## SrCu₂SiS₄ in I4̄2m, No. 121, point defect In_Si, 1 of 4 replaced
DFT-r2SCAN results
calculated widest gap near the Fermi level: 1.420 eV
calculated gap between filled and empty levels: 0.000 eV
measured: undoped SrCu2SiS4 (trigonal): band gap = 3.04 eV

## magnesium orthosilicate (Mg₂SiO₄) in P3̄m1, No. 164
DFT (LDA) results
calculated widest gap near the Fermi level: 4.674 eV
calculated gap between filled and empty levels: 4.674 eV
measured: Mg2SiO4 (forsterite, Pnma): band gap = 8.4 eV (single crystal)

## LaAuSTe in Pbcm, No. 57
TM results
calculated widest gap near the Fermi level: 0.641 eV
calculated gap between filled and empty levels: 0.641 eV

## K₂Mg₂Si₂O₇ in P3̄1m, No. 162, neutral point defect V_Mg, 39-atom supercell
DFT-HSE06 results
calculated widest gap near the Fermi level: 5.967 eV
calculated gap between filled and empty levels: 0.000 eV
net spin moment of the cell: 2 μB
largest spin moment on one atom: 0.252 μB

## chalcopyrite GaAlAs2 in I-42d
DFT-HSE06 results
calculated widest gap near the Fermi level: 2.081 eV
calculated gap between filled and empty levels: 2.081 eV

## stannite Cu2CdSnS4 in I-42m, Hg substituting for Cd, 1 in 4
DFT-HSE06 results
calculated widest gap near the Fermi level: 0.960 eV
calculated gap between filled and empty levels: 0.960 eV
measured: undoped Cu2CdSnS4 (I-42m): band gap = 1.41 eV

## NaAlPO₄F in C2/c, No. 15, neutral point defect Oᵢ, 48-atom supercell
DFT-HSE06 results
calculated widest gap near the Fermi level: 7.297 eV
calculated gap between filled and empty levels: 7.297 eV

## In₇GaSe₆S₂ in P3m1, No. 156, neutral point defect V_S (site 2 of 2), 48-atom supercell
GW (G0W0 from PBEsol) results
calculated widest gap near the Fermi level: 0.986 eV
calculated gap between filled and empty levels: 0.986 eV

## wolframite-type MgMoO4 in P2/c, Si substituting for Mg, 25% Si
DFT-HSE06 results
calculated widest gap near the Fermi level: 1.926 eV
calculated gap between filled and empty levels: 1.540 eV
net spin moment of the cell: 2 μB
measured: undoped MgMoO4 (C2/m): band gap = 4.97 eV (single crystal, optical absorption edge)

## Ge₈SSe₂Te₅ in P1, No. 1, neutral point defect V_Te (site 3 of 5), 48-atom supercell
HSE12 results
remark: doubtful
calculated widest gap near the Fermi level: 0.466 eV
calculated gap between filled and empty levels: 0.466 eV

## SbTeBr in C2/m, No. 12
HSE06+D3(BJ) results
calculated widest gap near the Fermi level: 1.193 eV
calculated gap between filled and empty levels: 1.193 eV

## chalcopyrite cadmium tin phosphide in I4̄2d, No. 122, point defect Co_Cd, 1 of 8 replaced
DD-r2SCANH results
calculated widest gap near the Fermi level: 1.270 eV
calculated gap between filled and empty levels: 1.270 eV
net spin moment of the cell: 3 μB
largest spin moment on one atom: 2.455 μB
measured: undoped CdSnP2 (I-42d): band gap = 1.16 eV (300 K, reflectance spectra)

## 1T-tin(IV) selenide in P3̄m1, No. 164
HSE12s results
calculated widest gap near the Fermi level: 1.286 eV
calculated gap between filled and empty levels: 1.286 eV
measured: band gap = 1.03 eV

## InAl2BP4 in R3m, Ga substituting for Al (site 1 of 2), 1 in 8
DFT-HSE06 results
calculated widest gap near the Fermi level: 0.881 eV
calculated gap between filled and empty levels: 0.881 eV

## elpasolite K₂NaCuF₆, point defect O_F, O doping level: 16.7%
DFT-PBEsol results
calculated widest gap near the Fermi level: 4.803 eV
calculated gap between filled and empty levels: 0.000 eV

## Ga12Al9Ge2P19 in P1, close pair
DFT-HSE06 results
calculated widest gap near the Fermi level: 0.921 eV
calculated gap between filled and empty levels: 0.710 eV